Calculated properties

Calculations on KBiHf₂O₆ [No. 38] (under biaxial strain of -0.75% in the (100) plane) with PBEsol yield an atomic volume of 13.8 Å^3/atom.

With RPBE, we obtain for NbO₂ [No. 141] a N(E) within ~0.2 eV of EF of 0.269 states/eV per atom.

With r²SCAN, we obtain for In₆Se₇ [No. 11] (biaxially strained by +2.4% in the (001) plane, cell otherwise fixed) an energy relative to the unstrained structure of 8.864 meV per atom and an average in-plane stress (tensile positive) of 2.161 GPa.

Calculations on ordered Mg₀.₅Cd₀.₅Te [No. 8] with PBE yield a lowest optical phonon frequency at Γ (imaginary shown as negative) of 29.29 cm⁻¹ and a mean high-frequency relative permittivity of 6.773.

Calculations on PdNi₆ [No. 148] with PBE yield a net spin moment of 0.61 μB/atom.

With r²SCAN, we obtain for Os₂NiO₆ [No. 166] a net spin moment of 0.12 μB/atom.

Calculations on TiTa2NbN4 [R3m] (at 6 GPa) with r²SCAN yield a ΔV/V of -1.754 %.

Calculations on AgSb3 [Pm-3m] with MACE-MPA-0 (machine-learned potential) yield an atomic volume of 25.4 Å^3/atom.

Calculations on ordered Sn₀.₅Si₀.₅O₂ [No. 5] with PBE yield an atomic volume of 18.4 Å^3/atom.

Calculations on CSiO4 [P-3m1] with PBEsol yield a formation energy of -1.46 eV atom⁻¹.

Calculations on Na3As-type Na₃Sb with PBEsol yield an atomic volume of 28.7 Å^3/atom. Experimentally, it has a volume of 29.48 Å³/atom (diffraction).

Calculations on Cu₃TaSe₄ [No. 215] with PBEsol yield an atomic volume of 22.0 Å^3/atom.

Calculations on In₅AlP₄As₂ [No. 156] (biaxially strained by -3% in the (0001) plane, cell otherwise fixed) with HSE06@PBE yield a theoretical direct band gap of 1.288 eV.

Calculations on In4AlSb5 [R3m] with LAK yield a theoretical Eg of 0.17 eV.

Calculations on Y₂O₃ [No. 167] with PBEsol yield an atomic volume of 14.3 Å^3/atom. As measured, Y2O3 (Ia-3) has a volume of 14.81 Å³/atom (diffraction).

Calculations on LaYAl₂O₆ [No. 121] (-4.5% uniaxial strain parallel to [001]) with PBE yield a theoretical direct band gap of 3.968 eV.